DFT results

We ran hybrid DFT (HSE06) on Nb2Co3Al (P63/mmc) and found that its density of states within about 0.4 eV of the Fermi energy is 0.837 states/eV per atom.
We ran DFT (r2SCAN) on the (11-20) surface of CoNi2Cu5 (R3m) (3.7 Å film) and found that its net magnetization is 0.41 μB per atom.
When Au2Bi2Ge (P-1) is calculated with DFT (r2SCAN), the E_form is 0.09 eV atom⁻¹.
We ran HSEsol on the AlSiY (110) surface (I4_1md) (7.2 Å thin film) and found that its density of states within about 0.2 eV of the Fermi energy is 0.365 states/eV per atom.
We ran r²SCAN+D3(BJ)+SOC on NbRuGe (P-6m2) and found that its E_form is -0.44 eV atom⁻¹.
When ordered Nb3Mo0.75W0.25 (I4/mmm) is calculated with DFT (PBEsol), the cell volume per atom is 16.8 Å^3/atom.
We ran DFT (PBEsol) on a Ba substitutional on Sr in As4Pd3Sr2Ti (P-4m2) (dopant: Ba, 10%) and found that its density of states within about 0.4 eV of the Fermi energy is 0.467 states/eV per atom.
When Al2Co3Mo3 (R32) is calculated with MACE-MPA-0 (machine-learned potential) (remark: without LO-TO splitting), the highest phonon wavenumber at q = 0 (without LO–TO splitting) is 294 cm^-1.
We ran DFT (r2SCAN) on a neutral vacant Mg site in MgMoO4 (Cmcm) (36-atom supercell, referenced to the pure elements) and found that its ΔE_f is 10.46 eV.
When a neutral Al-on-Y antisite defect in Al2Cu3Y (Cmcm) (24-atom supercell, referenced to the pure elements) is calculated with DFT (r2SCAN), the ΔE_f is 2.18 eV.
We ran r²SCAN+D3(BJ) on the (010) surface of BaAgF6 (C2/m) (11.5 Å film) and found that its E_vac − E_F is 7.92 eV.
When Bi substituting for Ca in CaSnO3 (R-3) (1 in 8) is calculated with r²SCAN+D3(BJ), the computed largest gap near E_F is 3.200 eV and the computed occupied-unoccupied gap is 0.000 eV. Experiment gives undoped CaSnO3 (R-3) a band gap of 4.4 eV (powder, optical absorption).
When C substituting for Si in stannite Cu2HgSiTe4 (I-42m) (1 in 4) is calculated with vdW-DF3-opt2 (remark: doubtful: it includes the strain energy of another functional's geometry), the substitutional energy is 3.26 eV.
We ran LDA+SOC on the C2MoU (001) surface (Pnma) (16.5 Å thin film) and found that its E_vac − E_F is 5.02 eV.
We ran HSE12s on an atomically thin sheet of ClLiO2 (P4_2/ncm) (2L) and found that its computed band gap is 4.92 eV.
We ran r²SCAN+SOC on a W substitutional on vanadium in L10 IrV (site fraction 1/16) and found that its density of states within about 0.4 eV of the Fermi energy is 1.001 states/eV per atom.
We ran MACE-MPA-0 (machine-learned potential) on Br2O4Sn3Te (Amm2) (remark: doubtful: it relaxed to a cell whose proportions differ from the given one's by over 8%) and found that its E_form is -1.24 eV atom⁻¹.
We ran hybrid DFT (HSE06) on ordered Sr0.25Ca0.75Ag (Pmm2) and found that its density of states within about 0.4 eV of the Fermi energy is 0.465 states/eV per atom.
We ran PBEsol+DMFT on ZrFeSb (P63mc) and found that its largest persistent d-electron local moment in the paramagnet is 0.891 μB, its max. instantaneous d moment is 1.882 μB and its mass enhancement factor is 1.960.
We ran DFT (PBEsol) on a Co substitutional on Ni in D019 InNi3 (site fraction 1/18) and found that its unit-cell edge length a is 5.266 Å, its c lattice constant is 4.168 Å, its ⟨d⟩ from the doped site to its 12 NNs is 2.594 Å and its volume change per atom is 0.072 %.
We ran HSE12s on an atomically thin sheet of SSe5Sn2Zr (Cm) (1-layer) and found that its computed band gap is 1.13 eV.
We ran DFT (r2SCAN) on Ag3CuSe6Si2 (P1) and found that its average bond length from Ag to its 4 closest atoms is 2.654 Å.
When a Sc substitutional on Zr (13-fold site) in CoIn2Zr6 (P-62m) (site fraction 1/18) is calculated with PET-OMAD-S (machine-learned potential), the substitutional energy is -0.13 eV.
When the (0001) surface of Ir (P63/mmc) (11.1 Å film) is calculated with DFT (r2SCAN), the E_vac − E_F is 5.64 eV. Measurements on Ir (Fm-3m) find a work function of 5.6 eV (typical value).
We ran DFT-LDA on HgZn2S3 (P21) (remark: doubtful: it includes the strain energy of another functional's geometry) and found that its E_form is -0.68 eV atom⁻¹.
When the Mg2Sr3 (110) surface (P4/mmm) (11.8 Å thin film) is calculated with PET-OMAD-S (machine-learned potential), the surface energy σ is 0.37 J/m².
When AgCl6CuNa4 (Cmmm) is calculated with hybrid DFT (HSE06), the computed band gap is 2.92 eV.
When Al4Cr3 (I4/mmm) is calculated with optB86b-vdW (remark: doubtful: it includes the strain energy of another functional's geometry), the E_form is -0.09 eV atom⁻¹.
We ran M06-SX on Cd4Mg2S3Se3 (P3m1) and found that its computed largest gap near E_F is 2.140 eV and its computed occupied-unoccupied gap is 2.140 eV.
We ran r²SCAN+SOC on a neutral vacant In site (site 1 of 2) in As6BGa3In2 (Pmm2) (24-atom supercell, referenced to the pure elements) (remark: doubtful: it includes the strain energy of another functional's geometry) and found that its ΔE_f is 2.79 eV.
We ran DFT (r2SCAN) on ordered Ga0.75Al0.25P0.75Sb0.25 (Amm2) and found that its unit-cell edge length a is 3.979 Å, its cell parameter along the b axis is 7.983 Å and its c lattice constant is 11.28 Å.
We ran PET-OMAD-S (machine-learned potential) on CuLi5S8Sb2 (P1) and found that its v_t (polycrystal) is 2.154 km/s and its Debye temperature from elastic wave velocities is 260.6 K.